Formula	Space group	System	experiment	Method	Remark	Result
CuH$_2$OCl	Pmma, #51	-	-	MACE-MPA-0+D3(BJ) (machine-learned potential)	-	atomic volume 11.3 Å^3/atom
PuRh$_3$	Pm$\bar{3}$m, #221	-	-	GGA-PBEsol	-	average DOS within approximately ±0.2 eV of the Fermi level 4.271 states/eV per atom; average v$_F$ 1.009 10⁵ m/s
SmCoSi	P4/nmm	at 3 GPa	-	PBEsol+SOC	-	average DOS within approximately ±0.2 eV of the Fermi level 3.082 states/eV per atom; maximum site-projected spin moment 5.412 Bohr magnetons; largest orbital moment magnitude on any atom 1.676 Bohr magnetons
CuAg$_4$Zn$_4$	I4/mmm, #139	lattice parameters set to AuAg$_4$Zn$_4$ values	-	r²SCAN	-	B$_0$ 79 GPa
TaMo$_3$Se$_7$Te	P3m1, #156	-	-	LDA	doubtful: it includes the strain energy of another functional's geometry	formation energy per atom -0.68 eV per atom
Mg2ZrTiO6	P4/mmm	-	-	GGA-PBEsol	-	electron band mass 0.28 m_e
TiFeSi$_2$	Fm$\bar{3}$m, #225	lattice parameters set to MnFeSi$_2$ values	-	OFR2	-	average DOS within approximately ±0.2 eV of the Fermi level 0.694 states/eV per atom; average v$_F$ 3.092 10⁵ m/s; spin polarization ratio near the Fermi energy 65.44 %; maximum site-projected spin moment 1.140 Bohr magnetons
IrPt$_2$Ge$_4$	C2/m, #12	-	-	SOGGA	doubtful: it includes the strain energy of another functional's geometry	formation energy per atom -0.41 eV per atom
Pt$_2$Al	Pmma, #51	-	a = 16.297, b = 3.921, c = 5.439 Å (on the paper's own axes)	r²SCAN	-	cell length a 16.37 Å; unit-cell edge length b 3.924 Å; c 5.463 Å; D$_{calc}$ 15.79 g/cm³; average nearest-neighbor distance 2.600 Å; distance from aluminum to the closest atom in its first coordination shell 2.520 Å
C$_4$H$_8$N$_2$S$_2$	C2/c, #15	at a pressure of 2 GPa	-	HISS	-	calculated band-gap energy 5.43 eV
WMn2B4	Immm	+4.5% biaxial strain in the (010) plane	-	GGA-PBEsol	-	total magnetic moment per atom 0.50 μ_B/atom
UIr$_2$Ge$_2$	I4/mmm, #139	-	-	CHGNet 0.3.0 (machine-learned potential)	not the ground state; without LO-TO splitting	ω$_{max}$(Γ) 247 cm⁻¹
ordered ZnSi$_{0.75}$Ge$_{0.25}$O$_3$	P$\bar{1}$, #2	at a pressure of 10 GPa	-	HSE	-	calculated direct gap E$_g$,dir 5.761 eV
ordered Cd$_{0.5}$Hg$_{0.25}$Zn$_{0.25}$S	Pm, #6	biaxially strained by +3% in the (001) plane	-	GGA-PBEsol	-	electron band mass 0.09 m_e
C4H12Cl2PtS2	P21/c	at 1 GPa	-	HSE06+D3	-	electron band mass 1.33 m_e
Ir$_2$SbAsS$_2$	P2$_1$, #4	shear strain of +2.25% between the [100] and [010] directions	-	HSE	-	calculated band-gap energy 2.10 eV
Li$_2$UO$_4$	I4/mmm, #139	-	-	HSE	-	calculated band-gap energy 4.16 eV
CuK4RbSb2	R-3m	-	-	GGA-PBEsol	-	c$_{13}$ 4.88 GPa; c$_{33}$ 42.66 GPa; c$_{44}$ 1.41 GPa; Hill-averaged Poisson ratio 0.354
Ti$_2$Pt$_3$S$_4$Se$_6$	P3m1, #156	at a pressure of 8 GPa	-	rev-vdW-DF2	-	average DOS within approximately ±0.4 eV of the Fermi level 0.399 states/eV per atom
BaVS$_3$	Pm$\bar{3}$m, #221	at a pressure of 6 GPa	BaVS3 (P63/mmc) at ambient pressure: volume 21.97 Å³/atom (diffraction)	mBEEF	doubtful	atomic volume 20.3 Å^3/atom
MoPtCo	P2$_1$/m, #11	-	-	GGA-PBEsol	-	total magnetic moment per atom 0.19 μ_B/atom
Sn$_2$PbCdSe$_4$	Cmmm, #65	-	-	r²SCAN	-	calculated band-gap energy 0.00 eV
ordered Cd$_{0.6}$Zn$_{0.4}$Se$_{0.6}$Te$_{0.4}$	Cm, #8	uniaxial strain ε = -0.75% along [100]	-	HSE	-	calculated band-gap energy 1.35 eV
C$_5$H$_8$BrIN$_2$OTe	P$\bar{1}$, #2	-	-	LDA	doubtful	electron band mass 4.09 m_e
Ba$_3$ScRu$_2$O$_9$	P$\bar{3}$m1, #164	-	-	HSE	-	maximum site-projected spin moment 1.970 Bohr magnetons
ordered Sc$_{0.75}$Al$_{0.125}$Ga$_{0.125}$N	C2, #5	-	-	r²SCAN	-	formation energy per atom -1.80 eV per atom
La$_2$RhCd$_4$Ge$_2$	I4/mmm, #139	-	-	MACE-MPA-0 (machine-learned potential)	-	c$_{44}$ 27.38 GPa; Hill-averaged Poisson ratio 0.276; longitudinal acoustic velocity (polycrystalline average) 3.481 km s⁻¹; S-wave velocity of the polycrystalline material 1.935 km s⁻¹; elastic-constant Debye temperature T$_D$ 220.5 K
NbAlRu	Pmma	-	-	PET-OMAD-S (machine-learned potential)	-	B$_0$ 176 GPa
NbMnAl	P6$_3$/mmc, #194	antiferromagnetic order between adjacent (11$\bar{2}$0) planes	-	r²SCAN	-	average DOS within approximately ±0.4 eV of the Fermi level 0.663 states/eV per atom; maximum site-projected spin moment 3.333 Bohr magnetons; energy referenced to the solution from a ferromagnetic initial guess 161.3 meV per Mn atom
Rb$_2$CaMgAs$_2$	P$\bar{4}$m2, #115	-	-	PET-OMat-S+D3(BJ) (machine-learned potential)	-	B$_0$ 26 GPa
Ti$_2$CoAl$_3$	Cmmm, #65	-	-	LDA	-	average DOS within approximately ±0.2 eV of the Fermi level 0.908 states/eV per atom; maximum site-projected spin moment 0.000 Bohr magnetons
HfRuIn$_5$	P4/mmm, #123	-	-	HSE	-	average DOS within approximately ±0.2 eV of the Fermi level 0.341 states/eV per atom; VRH shear modulus G 37.95 GPa; E$_{VRH}$ 100.7 GPa; c$_{11}$ 152.1 GPa; c$_{12}$ 53.51 GPa; c$_{13}$ 79.17 GPa